Within vdW-DF-cx, Al2Ga2N3As in P3m1 (remark: doubtful: it includes the strain energy of another functional's geometry) is found to have a formation energy of -0.67 eV per atom. monoclinic AgCdAlTe$_3$ in Cm, #8 ((001) plane strained biaxially by -0.8%) was studied in r²SCAN, where its strain-induced change in total energy equals 0.801 meV per atom and its average in-plane normal stress (+ tensile, − compressive) equals -0.468 GPa. Within r²SCAN, hexagonal Ti$_2$AgAl$_3$ in P6$_3$/mmc, #194 is found to have an average DOS within approximately ±0.4 eV of the Fermi level of 0.539 states/eV per atom, a spin polarization near the Fermi level of -32.48 % and a largest local spin magnetic moment μ$_{spin}$ of 0.681 Bohr magnetons. rhombohedral Au$_4$In$_3$Sn$_3$Sb$_2$ in R3m, #160 was studied in r²SCAN, where its formation energy equals -0.09 eV per atom. Within PBEsol, rhombohedral Y$_3$Pd$_2$Al$_7$ in R$\bar{3}$m, #166 is found to have a formation energy of -0.72 eV per atom. Within optPBE-vdW, Cu2HgSiS2TeSe in P1 (-4.5% biaxial strain in the (001) plane) is found to have an orientationally averaged effective hole mass (harmonic average) of 0.633 m₀. Within PBEsol, tetragonal V$_2$Cr$_3$ in I4/mmm, #139 is found to have a formation energy of -0.09 eV per atom. monoclinic Hf$_2$PtSi$_2$ in C2/m, #12 was studied in HSE06, where its formation energy equals -1.06 eV per atom. tetragonal Cd$_4$SnSe$_5$ in I$\bar{4}$, #82 was studied in r²SCAN, where its formation energy equals -0.61 eV per atom. Within r²SCAN, tetragonal TiNb$_2$Ge$_2$ in P4/mbm, #127 is found to have an average DOS within approximately ±0.2 eV of the Fermi level of 0.310 states/eV per atom. Within v2-sregTM, Ti4FeAu3 in P4/mmm is found to have a calculated E$_g$ of 0.00 eV. Within r²SCAN, rhombohedral InGaPSb in R3m, #160 (+1.5% uniaxial deformation along [11$\bar{2}$0]) is found to have a strain-induced change in total energy of 1.383 meV per atom and a σ (uniaxial, tension positive) of 1.107 GPa. rutile TaO2 in P42/mnm was studied in optB88-vdW, where its calculated E$_g$ equals 0.00 eV. Experiment gives TaO2 (P42/mnm) a band gap of 0.3 eV (film, spectroscopic ellipsometry). Within PBEsol, SrHfFe4Ge4 in C2/m is found to have a formation energy of -0.31 eV per atom. Ga2CuAgO4 in P-6m2 was studied in WC (remark: doubtful), where its orientationally averaged effective hole mass (harmonic average) equals 4.996 m₀. Within r2SCAN+D3(BJ), orthorhombic CBr$_2$Se$_4$ in Pna2$_1$, #33 (at p = 1.5 GPa) (remark: without LO-TO splitting) is found to have a highest Γ-point phonon frequency of 904 1/cm.